First-principles data

Zr8Re (space group C2/m, no. 12) was studied in DFT-r2SCAN, where its mean atomic volume equals 22 Å3/atom. Within DFT-PBEsol, LiCaNb2O6 (space group R3, no. 146) is found to have a mean atomic volume of 12 Å3/atom. Within r2SCAN+rVV10, Li2Ca11Si4S14 (space group P-3m1) is found to have a mean atomic volume of 22 Å3/atom. Ta2O3F3 (space group Pmna, no. 53) was studied in DFT-r2SCAN, where its mean atomic volume equals 16 Å3/atom. ZnSi2C2 (space group R-3m, no. 166) was studied in DFT-r2SCAN, where its mean atomic volume equals 12 Å3/atom. Within r2SCAN+rVV10, BaSrMg2Zn2P4 (space group P21/m, no. 11) is found to have a mean atomic volume of 22 Å3/atom. Within DFT-r2SCAN, La3Au3Sb4 (space group I-43d) is found to have a mean atomic volume of 27 Å3/atom. Within r2SCAN+U, CaNi2O3(O2) (space group Pmmn, no. 59) is found to have a mean atomic volume of 13 Å3/atom. Cs3TaSb8 (space group C2, no. 5) was studied in DFT-r2SCAN, where its mean atomic volume equals 48 Å3/atom. Within DFT-r2SCAN, VRh (space group Cmmm, no. 65) is found to have a mean atomic volume of 14 Å3/atom. In experiments on VRh (P4/mmm), the volume is 13.58 Å³/atom (diffraction). Within DFT-r2SCAN, TiWGe2Si2 (space group F222, no. 22) is found to have a mean atomic volume of 15 Å3/atom. Within DFT-HSE06, CsRbAl6Ge2Sb4 (space group Pm, no. 6) is found to have a mean atomic volume of 30 Å3/atom. Within DFT-r2SCAN, K4Zn2Sn12Ge9 (space group P42/mmc, no. 131) is found to have a mean atomic volume of 29 Å3/atom. Within DFT-r2SCAN, MgAl2SiN4 (space group Cmc21) is found to have a mean atomic volume of 10 Å3/atom. Li3SnGe2 (space group Cmmm, no. 65) was studied in rev-vdW-DF2, where its mean atomic volume equals 17 Å3/atom. Within r2SCAN+rVV10, CdI2-type germanium diiodide (space group P-3m1, no. 164) is found to have a mean atomic volume of 36 Å3/atom. Experimentally, GeI2 (P-6m2) has a volume of 32.94 Å³/atom (diffraction). PbC2N2H7I2Br (space group P1, no. 1) was studied in optB86b-vdW, where its mean atomic volume equals 17 Å3/atom. Within r2SCAN+rVV10, (SF3)(BF4) (space group I23) is found to have a mean atomic volume of 25 Å3/atom. As measured, (SF3)(BF4) (Pnma) has a volume of 13.77 Å³/atom (diffraction). La3TeI7 (space group P3m1) was studied in optB86b-vdW, where its mean atomic volume equals 45 Å3/atom. LuYCu2O4 (space group P-3m1) was studied in DFT-r2SCAN, where its mean atomic volume equals 15 Å3/atom. Ti3ZnN (space group Pm-3m) was studied in DFT-r2SCAN, where its mean atomic volume equals 14 Å3/atom. MoCrB2 (space group Amm2, no. 38) was studied in DFT-r2SCAN, where its mean atomic volume equals 10 Å3/atom. TlTe3 (space group Im-3m, no. 229) was studied in r2SCAN+rVV10, where its mean atomic volume equals 32 Å3/atom. Within DFT-r2SCAN, Mn3SbTe2 (space group Cm) is found to have a mean atomic volume of 31 Å3/atom. Within r2SCAN0, Ba2Hg(BO3)2 (space group Pbca, no. 61) is found to have a mean atomic volume of 17 Å3/atom. Within DFT-r2SCAN, GaTaO4 (space group Cmmm) (no spin) is found to have a mean atomic volume of 11 Å3/atom. MgAl2Si6 (space group Pm, no. 6) was studied in DFT-r2SCAN, where its mean atomic volume equals 20 Å3/atom. Within DFT-r2SCAN, Zr3GeN (space group Cmcm, no. 63) is found to have a mean atomic volume of 17 Å3/atom. NaCaSnCl5 (space group Cm, no. 8) was studied in r2SCAN+rVV10, where its mean atomic volume equals 28 Å3/atom. ZnGe2Se (space group R3m, no. 160) was studied in r2SCAN+rVV10, where its mean atomic volume equals 23 Å3/atom. Within DFT-PBEsol, Sc2PS (space group R-3m) is found to have a mean atomic volume of 18 Å3/atom. Within r2SCAN+U, AgPb2Zn2GaW2O12 (space group Ibca, no. 73) is found to have a mean atomic volume of 13 Å3/atom.